{"formula": "cubic MgPb₂TeO₆", "sg": "No. 225", "case": "(001)-plane biaxial strain: -0.75%", "xc": "DFT-PBEsol", "remark": "without LO-TO splitting", "highest-frequency Γ mode without LO–TO splitting [1/cm]": 763, "experiment": "unstrained MgPb2TeO6 (Fm-3m): highest zone-centre phonon = 761 cm⁻¹ (powder, Raman)"}
{"formula": "HfTi2SiO8", "sg": "Pm", "case": "+3% uniaxial strain along [010]", "xc": "GW (G₀W₀@PBE)", "calculated minimum direct band gap [eV]": 3.467}
{"formula": "cubic LuMg₃", "sg": "No. 221", "xc": "revPBE", "frequency of the lowest Γ-point optical mode (negative values denote imaginary frequencies) [1/cm]": 147.5}
{"formula": "orthorhombic Au₃CuNi₂Sn₂", "sg": "No. 38", "case": "-3.6% [100] uniaxial strain", "xc": "DFT-r2SCAN", "DOS near E_F (about ±0.2 eV) [states/eV per atom]": 0.461, "strain energy [meV per atom]": 6.467, "σ (uniaxial, tension positive) [GPa]": -3.069}
{"formula": "ordered SnS₀.₅Se₀.₅", "case": "two-dimensional structure, uniaxially strained in-plane by +3.2%, normal to a shortest lattice vector", "xc": "DFT-PBE", "in-plane lateral strain [%]": -1.191}
{"formula": "EuZnGe", "sg": "Immm", "xc": "DFT-PBEsol", "net spin moment [μB/atom]": 2.33, "experiment": "EuZnGe (hexagonal ZrBeSi-type, P63/mmc): saturation moment per atom = 2.333 μB (single crystal, in a saturating field, 1.8 K, SQUID magnetometry)"}
{"formula": "Cr3Mn5O12", "sg": "R-3", "xc": "DFT-r2SCAN", "largest single-site spin moment (m_max) [μB]": 4.650}
{"formula": "hexagonal FeTe", "sg": "No. 194", "case": "+1% axial strain along [0001] at fixed cross-section", "xc": "DFT-PBEsol", "average nearest-neighbor distance [Å]": 2.574, "minimum first-shell distance around Te [Å]": 2.634, "longest Te–neighbour distance in the first coordination sphere [Å]": 2.634}
{"formula": "tetragonal ordered InAs₀.₅P₀.₅", "sg": "No. 115", "xc": "DFT-PBE", "atomic volume [A^3/atom]": 28.0}
{"formula": "hexagonal WTaS₄", "sg": "No. 187", "xc": "vdW-DF-cx", "DOS near E_F (about ±0.2 eV) [states/eV per atom]": 0.391}
{"formula": "orthorhombic SnPb₃Ge₄", "sg": "No. 25", "xc": "MACE-MPA-0 (machine-learned potential)", "frequency of the lowest Γ-point optical mode (negative values denote imaginary frequencies) [1/cm]": 28.05}
{"formula": "tetragonal KYInTaO₆", "sg": "No. 99", "case": "constrained to the KYBiTaO₆ lattice", "xc": "PBE+D3(BJ)", "electron effective mass m* [m_0]": 0.36}
{"formula": "tetragonal ordered In₁.₅Ga₀.₅NAs", "sg": "No. 115", "case": "(100)-plane biaxial strain: -1%", "xc": "PBE+D3", "DOS near E_F (about ±0.4 eV) [states/eV per atom]": 0.162}
{"formula": "hexagonal Hf₄CdSnC₂", "sg": "No. 187", "xc": "SevenNet-l3i5 (machine-learned potential)", "frequency of the lowest Γ-point optical mode (negative values denote imaginary frequencies) [1/cm]": 35.17}
{"formula": "tetragonal ordered Hf₀.₅Zr₀.₅O₂", "sg": "No. 115", "xc": "DFT-PBE", "electron effective mass m* [m_0]": 0.89}
{"formula": "monoclinic GaAlO3", "sg": "C2/m", "case": "-3% biaxial strain in the (001) plane, other dimensions held", "xc": "DFT-PBEsol", "electron effective mass m* [m_0]": 0.33}